Task: estimate the PBEsol result for Cu2Ga2STe3 (C2) (+2% biaxial strain in the (001) plane).
Answer: cell volume per atom 24.9 Å3/atom

Task: estimate the r2SCAN result for HfRu4Pt (F-43m) (on the lattice of HfCo4Pt).
Answer: electronic density of states near the Fermi level (within about 0.2 eV) 1.109 states/eV per atom

Q: What does r²SCAN+D3(BJ) give for Cd6HfO8 (Fm-3m)?
A: The formation enthalpy is -1.72 eV/atom.

Task: estimate the r2SCAN result for Pb5Hg2S6Se (Imm2).
Answer: calculated Eg 0.91 eV

Q: What does r²SCAN+rVV10 give for NiAuSn (I4/mmm) (+1.5% uniaxial strain along [100])?
A: The electronic density of states near the Fermi level (within about 0.2 eV) is 0.636 states/eV per atom, the E(ε) − E(0) is 1.255 meV per atom and the uniaxial stress (+ tensile, − compressive) is 1.568 GPa.

Q: What does r2SCAN give for wurtzite InN (P63mc)?
A: The cell volume per atom is 15.6 Å3/atom.
Experiment gives it a volume of 15.39 Å³/atom (diffraction).

Task: estimate the r2SCAN result for KHS (R3m) (remark: doubtful: two programs disagree under PBEsol).
Answer: lattice parameter c 9.790 Å

Q: What does r2SCAN give for Ti4GaGe (P4/mmm)?
A: The ρλ figure of merit for c-axis transport is 49.24 10⁻¹⁶ Ω m².

Task: estimate the r²SCAN+D3(BJ)-ATM+SOC result for AgHg2GaTe4 (I-42m) (-1.2% equibiaxial strain in (001)).
Answer: cell volume per atom 32.2 Å3/atom

Q: What does HSE06 give for VPd2Pt (P4/mmm) (-1.6% biaxial strain in the (100) plane)?
A: The net magnetization is 0.36 Bohr magnetons per atom.

Task: estimate the HSE06 result for LuWO4 (P2/c) (+2.4% biaxial strain in the (010) plane, other dimensions held).
Answer: calculated Eg 0.00 eV

Task: estimate the HSE06+D3(BJ) result for HfZr3Se6Te2 (P3m1) (+0.75% biaxial strain in the (0001) plane).
Answer: electronic density of states near the Fermi level (within about 0.4 eV) 0.138 states/eV per atom, E(ε) − E(0) 1.010 meV per atom and mean in-plane stress σ∥ (positive = tensile) 0.893 GPa

Task: estimate the r²SCAN+SOC result for YSc2In3Te4S2 (C2).
Answer: formation enthalpy -1.21 eV/atom

Q: What does PET-MAD-S 1.6 (machine-learned potential) give for Li3VTe4 (P-43m)?
A: The elastic stiffness coefficient c11 is 21.50 GPa, the elastic stiffness coefficient c12 is 0.63 GPa and the elastic stiffness coefficient c44 is -0.13 GPa.

Q: What does PET-OMat-S (machine-learned potential) give for Na2Ag2Br3I (C2)?
A: The transverse elastic wave velocity in the polycrystal is 0.940 km s⁻¹ and the Debye temperature ΘD from the average sound velocity is 96.76 K.

Q: What does r²SCAN+SOC give for Zn2GaAl (C2/m)?
A: The formation enthalpy is 0.07 eV/atom.

Q: What does HSE06+D3(BJ) give for Zr3SSe5 (P3m1) (-1% equibiaxial strain in (0001))?
A: The wavenumber of the lowest-lying optical phonon at the Brillouin zone centre (negative if imaginary) is 28.80 cm-1.

Task: estimate the r2SCAN result for RuZn2Pd (Cmmm).
Answer: cell volume per atom 13.6 Å3/atom

Q: What does PBEsol give for NbVO5 (Ama2) (remark: doubtful)?
A: The directionally averaged hole effective mass (harmonic mean) is 3.207 m0 and the Γ-point frequency of the computational cell's topmost phonon branch is 1037 cm-1.

Q: What does r2SCAN give for La3Tl3S3TeSe2 (Cm) (shear strain of +5.4% between the [100] and [010] directions)?
A: The E(ε) − E(0) is 6.742 meV per atom and the stress in shear is 1.250 GPa.

Task: estimate the HSE06 result for Ge2S3Se (Pm) (remark: doubtful).
Answer: electron effective mass m* 0.42 m0

Task: estimate the LDA result for WMo3S8 (P-6m2) (remark: without LO-TO splitting).
Answer: top zone-centre optical mode 476 cm-1

Q: What does vdW-DF-C09 give for Ba3Sr5Sn16 (Pm)?
A: The calculated Eg is 0.00 eV.

Q: What does rev-vdW-DF2 give for LiBaBi (P-6m2)?
A: The Debye temperature ΘD from the average sound velocity is 185.8 K.